Calculated properties

CsLiTiF6 [P312], (11-20) surface, 5.3 Å film | DFT (PBEsol) | electron affinity 3.75 eV
BiSb3Ge2O10 [P1] | MACE-MPA-0+D3(BJ) (machine-learned potential) | energy of formation -1.64 eV per atom
ZrInAl2 [I-4m2], (100) facet, 6.0 Å thick layer | HSE06 hybrid DFT | computed band gap 0.00 eV
hexagonal C40 TiSi2 | DFT (PBEsol) | volume 13.8 Å³ per atom [experiment: TiSi2 (Fddd): volume = 14.14 Å³/atom (diffraction)]
vacancy-ordered double perovskite Rb2PdBr6 [Fm-3m] | HISS | computed band gap 2.04 eV
vacancy-ordered double perovskite K2TiCl6 [Fm-3m], neutral Cu interstitial, 36-atom cell | r2SCAN meta-GGA | net spin moment of the cell 1 μB | largest spin moment on one atom 0.292 μB
Sc5SiS4 [I4/m], (110) facet, 17.5 Å thick layer | DFT-LDA (remark: doubtful: it includes the strain energy of another functional's geometry) | surface energy 1.11 J/m²
Al4PAsSb2 [Cm], (010) surface, 4.1 Å film | DFT (PBEsol) | electron affinity 3.82 eV
Hf2S3Te [C2/m], sheet, 1 layer | HSE06+D3 | computed smallest direct gap 0.791 eV
MgSiO3 post-perovskite [Cmcm], Ta substituting for Mg, 1 in 12 | HSE06 hybrid DFT | computed widest gap near the Fermi level 4.724 eV | computed gap between filled and empty levels 1.601 eV | net spin moment of the cell 1 μB | largest spin moment on one atom 0.518 μB [experiment: undoped MgSiO3 (enstatite, Pbca): band gap = 8.8 eV (300 K, normal-incidence specular reflectance)]
YTi2Pd9 [P4/mmm], Pt substituting for Pd (Pt_Pd) (site 4 of 4), 1-in-18 replacement | vdW-DF2 (remark: doubtful: it includes the strain energy of another functional's geometry) | substitution energy -0.34 eV
AgSn [I4/m], (110) facet, 15.0 Å thick layer | DFT (PBEsol) | work function 4.24 eV